Computed values

Compound; Space group; System; Method; Average volume per atom [Å³/atom]; observed
cubic Cd3AsSb; Pm-3m, #221; -; vdW-DF-C09; 27.3; -
NbAl5; P6322; +1.6% uniaxial strain along [0001]; PET-MAD-S 1.6 (machine-learned potential); 16.1; -
monoclinic ZnCrF5; C2/c, #15; -; PBE+U; 13.4; -
rhombohedral CrTiSiN; R3m, #160; biaxial ε_∥ = +1%, (0001) plane; MACE-MPA-0 (machine-learned potential); 11.6; -
cubic Co2PtGe; Fm-3m, #225; -; PBE; 13.0; -
tetragonal Na2ScBiSb; P4/nmm, #129; biaxial ε_∥ = +1.6%, (001) plane; PBEsol; 31.0; -
ZrGeO4; I41/a; -1.2% biaxial strain in the (110) plane; PBEsol; 10.3; unstrained ZrGeO4 (I41/a): volume 10.41 Å³/atom (diffraction)
rhombohedral Y3Sc2Al2N7; R3m, #160; biaxial ε_∥ = -1%, (0001) plane; PBE; 11.8; -